SrSi₂ (R3̄m) | MACE-MPA-0 (machine-learned potential) | E_f: -0.3 eV/atom [expt.: SrSi2 (I41/amd): formation enthalpy -120.9 kJ/mol (298 K, Knudsen effusion mass spectrometry and weight loss)]